formula	space group	system	method	remark	result	lab value
CdBa₂B₂O₆	C2/m, no. 12	-	r2SCAN+D3(BJ)-ATM	-	energy of formation -2.73 eV per atom	-
LuZrTaO₆ (lutetium zirconium tantalum oxide)	P4₂nm, no. 102	-	ωB97X	-	calculated smallest direct gap 10.40 eV	-
Mg₂Zn₃S₅ (magnesium zinc sulfide)	I4̄m2, no. 119	-	DFT (PBEsol)	without LO-TO splitting	top optical phonon 420 cm⁻¹	-
Ga₂In₂NAs₃	P3m1, no. 156	-	DFT (PBEsol)	-	density of states within about 0.2 eV of the Fermi level 0.165 states/eV per atom	-
Zr-Pt-Pb compound ZrPtPb	F4̄3m, no. 216	-	DFT (PBEsol)	-	hole mass (harmonic mean over directions) 0.344 m_e; shear modulus (Hill average) 57.90 GPa; Young's modulus (Hill average) 152.0 GPa; elastic constant C11 203.4 GPa; elastic constant C12 101.6 GPa	-
GeSi₂	P3̄m1, no. 164	-	GW (G0W0 from HSE06)	-	calculated smallest direct gap 2.163 eV	-
Ti-Zr-Zn compound TiZr₄Zn₃	P4/mmm, no. 123	-	DFT (PBEsol)	-	energy of formation -0.20 eV per atom	-
Sr2CuAgF8	Fmmm	-	r2SCAN+D3(BJ)	-	net moment 0.17 μB per atom	-
TaNiB₄ (tantalum nickel boride)	Cmmm, no. 65	-	PET-OMat-S (machine-learned potential)	-	lowest optical phonon at the zone centre (negative if imaginary) -29.78 cm⁻¹	-
RbGeSbBr₆	P312, no. 149	+1% uniaxial strain along [0001]	HSE06 hybrid DFT	-	calculated smallest direct gap 3.475 eV	-
Hf-Zr-Au compound HfZrAu₂	Pmmm, no. 47	-	DFT-LDA	-	energy of formation -0.54 eV per atom	-
CdIn₂SnO₆ (cadmium indium tin oxide)	R3, no. 146	+1.5% uniaxial strain along [1-100]	r2SCAN meta-GGA	-	lowest optical phonon at the zone centre (negative if imaginary) 104.6 cm⁻¹; mean electronic relative permittivity 4.467; long-wavelength refractive index (mean over directions) 2.114	-
VSn₃Se₈ (vanadium tin selenide)	P2/m, no. 10	-	r2SCAN+D3(BJ)	without LO-TO splitting	top optical phonon 260 cm⁻¹	-
Na₂Mg₂PBi	P4mm, no. 99	-	r2SCAN+D4	-	calculated band gap 0.87 eV	-
NaBeAs	P-6m2	-	DFT (PBEsol)	-	bulk modulus 46 GPa	-
Ag₂ZnSnS₄ (silver zinc tin sulfide)	I4̄2m, no. 121	+1% biaxial strain in the (001) plane	HSE06 hybrid DFT	-	volume 23.4 Å³ per atom	-
AlB2-type TiB₂	P6/mmm, no. 191	-0.75% uniaxial strain along [11-20]	CHGNet 0.3.0 (machine-learned potential)	-	volume 8.5 Å³ per atom	unstrained TiB2 (P6/mmm): volume = 8.55 Å³/atom (diffraction)
CsGeFBr2	P21/m	-	PET-MAD-S 1.6+D3(BJ) (machine-learned potential)	-	energy of formation -1.81 eV per atom	-
α-O	C2/m, no. 12	-	rVV10	-	lattice constant a 5.794 Å; density 1.537 g/cm³; β of the conventional cell 122.9 °	density = 1.53 g/cm³ (α, crystallographic)
W-Al compound WAl	P4/mmm, no. 123	-	r2SCAN meta-GGA	-	lowest optical phonon at the zone centre (negative if imaginary) 198.7 cm⁻¹	-
Cd5Se3Te2	Imm2	-	M08-SO	-	calculated band gap 2.51 eV	CdSe0.6Te0.4 (hexagonal, P63mc): band gap = 1.55 eV (film, optical absorption)
InB₃P₃Sb	R3m, no. 160	-	r2SCAN+D4+SOC	-	calculated band gap 0.00 eV	-
BaZnO₂ (barium zinc oxide)	Cmcm, no. 63	+1% biaxial strain in the (010) plane	rigid-ion Morse (force field)	-	volume 15.6 Å³ per atom	unstrained BaZnO2 (P3121): volume = 17.00 Å³/atom (diffraction)
TaGeSi	C2/m, no. 12	-	HSE06 hybrid DFT	-	density of states within about 0.2 eV of the Fermi level 0.225 states/eV per atom	-